Calculated properties

We ran GGA-PBEsol on MnCo₄Ni₃ [P4̄m2] ((100) in-plane biaxial strain of +3%, no out-of-plane cell relaxation) and found that its avg. NN distance rNN is 2.460 Å, its minimum first-shell distance around Mn is 2.516 Å and its maximum first-shell Mn–neighbour separation r_max is 2.603 Å.
We ran WC on RhNi [R-3m] (on the lattice of CoNi) and found that its mean density of states in a window of roughly ±0.2 eV centred on EF is 1.587 states/eV per atom, its average Fermi velocity is 3.435 10⁵ m/s and its highest spin moment of any atom is 0.000 μB.
When TaNb₃Co₈ [R3m] ((0001) plane strained biaxially by +2%) is calculated with GGA-PBE (remark: doubtful), the E(ε) − E(0) is 12.90 meV atom⁻¹.
We ran r²SCAN on Mg4ZrSnO8 [P2/m] (+4.5% biaxial strain in the (001) plane) and found that its length of lattice vector a is 5.370 Å, its b-axis length is 3.231 Å, its c is 9.625 Å, its density is 4.327 g/cm^3, its avg. NN distance rNN is 2.047 Å and its minimum first-shell distance around Mg is 2.032 Å.
When InTe (indium monotelluride) [I4/mcm] ((001) plane strained biaxially by +2%) is calculated with GGA-PBEsol (remark: without LO-TO splitting), the highest optical phonon frequency at Γ is 182 1/cm.
When vacancy-ordered double perovskite cesium hexachloroplatinate [Fm3̄m] (+0.5% uniaxial strain parallel to [111]) is calculated with PET-MAD-S 1.6 (machine-learned potential), the average volume per atom is 31 Å3/atom. In experiments on unstrained Cs2PtCl6 (Fm-3m), the volume is 29.41 Å³/atom (diffraction).
We ran GGA-PBE on FeCuZn₄ [P6/mmm] and found that its average volume per atom is 14 Å3/atom.
When Al₆N₅P [P3m1] is calculated with PBE+D3(BJ), the mean density of states in a window of roughly ±0.4 eV centred on EF is 0.069 states/eV per atom.
When MoBC [P6̄m2] is calculated with PET-OMat-S (machine-learned potential), the average volume per atom is 9 Å3/atom.
We ran GGA-PBE on AgCuAl2 [P-6m2] and found that its calculated VBM–CBM gap is 0.0 eV.
When PtPdSe₄ [P2₁/c] (-1.6% uniaxial strain parallel to [001]) is calculated with GGA-PBEsol, the maximum first-shell Se–neighbour separation r_max is 2.445 Å and the avg. transverse strain εT is 0.644 %.
When La₃Tl [Pm3̄m] ((001) plane strained biaxially by +2.4%) is calculated with CHGNet 0.3.0 (machine-learned potential), the E(ε) − E(0) is 0.246 meV atom⁻¹ and the average in-plane stress (tensile positive) is 0.042 GPa.